Computed values

- CsDyZnTe3 (Cmcm): rVV10 lattice parameter along the a axis 4.450 angstrom, b lattice parameter 16.699 angstrom, lattice parameter c 11.761 angstrom [measured: a = 4.384, b = 16.709, c = 11.619 Å (153 K, diffraction, on the paper's own axes)]
- C15 HfCo2 (Fd-3m): optB88-vdW lattice parameter along the a axis 6.839 angstrom [measured: a = 6.898 Å (diffraction)]
- CuNb3O8 (P21/c): revPBE lattice parameter along the a axis 7.729 angstrom, b lattice parameter 5.088 angstrom, lattice parameter c 15.651 angstrom, lattice parameter β 106.67 deg [measured: a = 7.536 Å (powder X-ray diffraction, on the paper's own axes)]
- Cu2CdSiS4 (Pmn21): revTPSS lattice parameter along the a axis 7.627 angstrom, b lattice parameter 6.426 angstrom, lattice parameter c 6.245 angstrom [measured: a = 7.609, b = 6.481, c = 6.249 Å (single crystal, 296 K, single-crystal XRD, on the paper's own axes)]
- Zn2MoO4(SeO3) (P21): PBE+D3 (remark: D3 may have made this false) lattice parameter along the a axis 5.162 angstrom, b lattice parameter 8.381 angstrom, lattice parameter c 7.275 angstrom, lattice parameter β 99.33 deg
- Rb3Sb2Br9 (P-3m1): revPBE lattice parameter along the a axis 8.314 angstrom, lattice parameter c 10.187 angstrom [measured: a = 7.939, c = 9.718 Å (diffraction)]
- spinel CuRh2S4: r2SCAN0 lattice parameter along the a axis 9.769 angstrom [measured: a = 9.72 Å (spinel)]
- Mn2O3 (Pbca): DFT (PBEsol) lattice parameter along the a axis 9.299 angstrom, b lattice parameter 9.319 angstrom, lattice parameter c 9.242 angstrom [measured: a = 9.405, b = 9.423, c = 9.416 Å (diffraction, on the paper's own axes)]
- β-Ag2MoO4: vdW-DF3-opt2 lattice parameter along the a axis 9.297 angstrom [measured: a = 9.28 Å (H1_1 (spinel type), diffraction)]
- β-brass (CuZn): RPBE lattice parameter along the a axis 3.001 angstrom [measured: a = 2.956 Å (CsCl type (B2))]
- β-BeI2: r2SCAN meta-GGA lattice parameter along the a axis 12.701 angstrom, lattice parameter c 21.232 angstrom [measured: a = 12.19, c = 21.325 Å (diffraction)]
- TlGaTe2 (I4/mcm): SCAN lattice parameter along the a axis 8.536 angstrom, lattice parameter c 6.871 angstrom [measured: a = 8.43, c = 6.858 Å (TlSe type, 298 K, X-ray powder diffraction)]
- B2 ErAu: rVV10 lattice parameter along the a axis 3.590 angstrom [measured: a = 3.535 Å (CsCl type, 298 K)]
- rock-salt SnTe (Fm-3m): rVV10 lattice parameter along the a axis 6.472 angstrom [measured: a = 6.327 Å (β, cubic)]
- Ba3Sr2Ti5O15 (C2/m): DFT (PBE) lattice parameter along the a axis 16.906 angstrom, b lattice parameter 5.640 angstrom, lattice parameter c 6.908 angstrom, lattice parameter β 105.80 deg
- monoclinic WO2 (P21/c): DFT (PBE) lattice parameter along the a axis 5.616 angstrom, b lattice parameter 4.941 angstrom, lattice parameter c 5.711 angstrom, lattice parameter β 120.79 deg [measured: a = 5.557, b = 4.899 Å (single crystal, 104 K, synchrotron single-crystal X-ray diffraction, on the paper's own axes)]
- LaAgSb2 (P4/nmm): AM05 lattice parameter along the a axis 4.379 angstrom, lattice parameter c 10.648 angstrom [measured: a = 4.391, c = 10.848 Å (tetragonal ZrCuSi2-type, powder XRD)]
- PbCu2O2 (C2/c): HSEsol lattice parameter along the a axis 8.129 angstrom, b lattice parameter 8.276 angstrom, lattice parameter c 5.942 angstrom, lattice parameter β 132.61 deg [measured: a = 8.223, b = 8.289, c = 6.015 Å (diffraction, on the paper's own axes)]
- SnGeS3 (P21/c): r2SCAN+D3 lattice parameter along the a axis 7.334 angstrom, b lattice parameter 10.232 angstrom, lattice parameter c 6.837 angstrom, lattice parameter β 105.45 deg [measured: b = 10.22, c = 6.873 Å (on the paper's own axes)]
- cattierite (CoS2): MS2 lattice parameter along the a axis 5.535 angstrom [measured: a = 5.535 Å]
- jadarite NaLiHSiB3O8: AM05 lattice parameter along the a axis 6.811 angstrom, b lattice parameter 13.953 angstrom, lattice parameter c 7.772 angstrom, lattice parameter β 124.57 deg
- Re2C (P63/mmc): vdW-DF2 lattice parameter along the a axis 2.923 angstrom, lattice parameter c 10.080 angstrom [measured: a = 2.842, c = 9.858 Å (powder XRD)]
- rock-salt ZrN (Fm-3m): MS2 lattice parameter along the a axis 4.573 angstrom [measured: a = 4.585 Å (NaCl type, single crystal, neutron diffraction)]
- Ca2N (R-3m): DFT (PBEsol) lattice parameter along the a axis 3.557 angstrom, lattice parameter c 19.052 angstrom [measured: a = 3.638 Å (anti-CdCl2 type)]